Simulation summary

| Formula | Symmetry | System | measured | Method | Remark | Result |
|---|---|---|---|---|---|---|
| Hg3ZnS4 | P-43m | neutral Zn vacancy, 32-atom cell, from the pure elements | - | r2SCAN+SOC | doubtful: it includes the strain energy of another functional's geometry | defect formation enthalpy ΔH_f 3.93 eV |
| InSnSr2 | P21/m, No. 11 | - | - | rev-vdW-DF2 | doubtful: it includes the strain energy of another functional's geometry | ΔH_f -0.60 eV atom⁻¹ |
| Ni3Rh | P63/mmc, No. 194 | - | - | PBEsol+DMFT | - | maximum dynamically screened moment of a d shell in the paramagnetic state 0.293 Bohr magnetons; max. d-shell μ_inst 1.234 Bohr magnetons; ratio of the quasiparticle effective mass to the band mass 1.864 |
| TaPt2 | - | (001) film, about 10 Å thick, with Pd for the outermost Pt | - | GGA-PBEsol | - | density of states within about 0.2 eV of the Fermi energy 0.782 states/eV per atom |
| Bi5S3SbTe6 | Cm, No. 8 | two-dimensional crystal, 1 monolayer | - | DFT-LDA | - | CBM effective mass 0.12 m_e |
| ZrFe6Ge6 | P6/mmm | (10-11) surface, 3.8 Å film | - | r2SCAN meta-GGA | not the ground state | net spin moment 1.23 μB per atom |
| wurtz-stannite Ag2CdS4Sn | - | - | - | PET-OMAD-S (machine-learned potential) | - | incompressibility 58 GPa |
| GaS8Ti2V2(110) surface | Imm2, No. 44 | 4.8 Å thick film | - | HSE06 hybrid DFT | - | maximum site-projected spin moment 2.027 Bohr magnetons |
| BaBi2F12 | P-1, No. 2 | O on the F site (site 4 of 6), on 1 of 24 sublattice sites | - | SevenNet-0+D3(BJ) (machine-learned potential) | - | substitution energy 2.91 eV |
| GaPt8(110) surface | I4/mmm, No. 139 | 11.7 Å thick film | - | r2SCAN+SOC | - | density of states within about 0.2 eV of the Fermi energy 0.980 states/eV per atom |
| La4SnAsS2 | P2/m | neutral La vacancy (next to 1 As, 3 S and 2 Sn), 32-atom cell | - | r2SCAN meta-GGA | - | density of states within about 0.4 eV of the Fermi energy 0.338 states/eV per atom |
| Fe2GeSi | P21, No. 4 | - | - | r2SCAN meta-GGA | - | atomic volume 11.7 Å^3/atom |
| TeO2 | Pmc21 | - | TeO2 (P41212): band gap 3.58 eV (powder, 295 K, diffuse reflectance) | GW (G₀W₀@r2SCAN) | - | calculated energy band gap 4.60 eV |
| Zn2SnO4 | Cmmm | (110) surface, 14.4 Å film | Zn2SnO4 (Fd-3m): ionisation energy 7.94 eV | SCAN+rVV10 | - | valence band maximum below the vacuum level 6.52 eV |
| MgSnP | P4/nmm | (100) surface, 4.4 Å film | - | r2SCAN+SOC | - | E_vac − E_F 4.15 eV |
| quadruple perovskite Cu3Fe4LaO12 | - | neutral O vacancy, 40 atoms per supercell, pure elements as reference | - | GGA-PBEsol | doubtful | defect formation enthalpy ΔH_f 2.80 eV |
| MoZnInF6 | P312 | (11-20) surface, 11.0 Å film | - | r2SCAN meta-GGA | - | valence band maximum below the vacuum level 5.20 eV |
| Ag5Bi2O6 | P-31m | - | - | GGA-PBEsol | - | density of states within about 0.4 eV of the Fermi energy 0.294 states/eV per atom |
| AsK2Li4Sb | Pmm2, No. 25 | Sr on the K site (site 2 of 2), on 1 of 8 sublattice sites | - | GGA-PBEsol | doubtful: the moment doesn't fit the electron count, so bands are partly filled on this k-mesh | calculated maximum gap around the Fermi energy 0.534 eV; calculated ε(lowest unoccupied) − ε(highest occupied) 0.000 eV |
| AlAs4Ga5P2 | Pmm2, No. 25 | neutral As-on-Ga antisite (site 4 of 5), 24 atoms per supercell, pure elements as reference | - | r2SCAN meta-GGA | - | defect formation enthalpy ΔH_f 2.57 eV |
| MoN2Zr | R-3, No. 148 | neutral Mo vacancy (site 2 of 2), calculated in a cell of 48 atoms | - | HSE06 hybrid DFT | doubtful: a reported test of magnetic order or of stability may not show what is said of it | density of states within about 0.4 eV of the Fermi energy 0.237 states/eV per atom |
| InMgPt2 | I4/mmm, No. 139 | - | - | GGA-PBEsol | - | density of states within about 0.4 eV of the Fermi energy 0.280 states/eV per atom |
| ZrMn2P2 | I4/mmm | - | - | r2SCAN-L | doubtful: it includes the strain energy of another functional's geometry | ΔH_f -0.77 eV atom⁻¹ |
| Ag2IrY3(10-10) surface | P-3m1, No. 164 | 17.1 Å thick film | - | r2SCAN meta-GGA | - | density of states within about 0.2 eV of the Fermi energy 0.704 states/eV per atom |
| CoLaP2Pd(110) surface | P4/nmm, No. 129 | 6.2 Å thick film | - | DFT-LDA | - | E_vac − E_F 4.16 eV |
| SiO2 | C2/m | - | SiO2 (quartz, P3121): band gap 9.0 eV (approximate) | HSE06 hybrid DFT | - | calculated energy band gap 8.00 eV |
| HfNb3C2N2 | Cm | (010) surface, 4.6 Å film | - | optB88-vdW | doubtful: it includes the strain energy of another functional's geometry | surface energy σ 3.13 J/m^2 |
| RuCo2Ag | P3m1 | (11-20) surface, 7.9 Å film | - | HSE06 hybrid DFT | - | E_vac − E_F 4.12 eV |
| O3PrV | Pm-3m, No. 221 | - | a = 3.89 Å (diffraction); O3PrV (perovskite, Pnma): density 6.759 g/cm³ (from unit-cell volume) | GGA-PBEsol | - | lattice constant a 3.804 Å; volumetric mass density 7.234 g/cc; mean distance to the closest neighbouring atom 2.060 Å; average bond length from V to its 6 closest atoms 1.902 Å |
| GeSc4Te3 | Cmmm, No. 65 | In on the Ge site, on 1 of 4 sublattice sites | - | r2SCAN meta-GGA | - | lattice constant a 8.290 Å; b-axis length 11.67 Å; c-axis length 4.098 Å; average distance from the impurity site to the 6 nearest atoms 2.867 Å; change in average atomic volume 1.177 % |
| MgO4V2 | I41/amd, No. 141 | Te on the vanadium site, on 1 of 8 sublattice sites | - | HSE06 hybrid DFT | - | density of states within about 0.4 eV of the Fermi energy 0.060 states/eV per atom; DOS spin polarization near E_F 99.08 %; total spin moment per cell 3 Bohr magnetons; maximum site-projected spin moment 1.802 Bohr magnetons |
| GdP | Fm-3m | (001) surface, 11.3 Å film | - | GGA-PBEsol | doubtful | DOS spin polarization near E_F 49.71 % |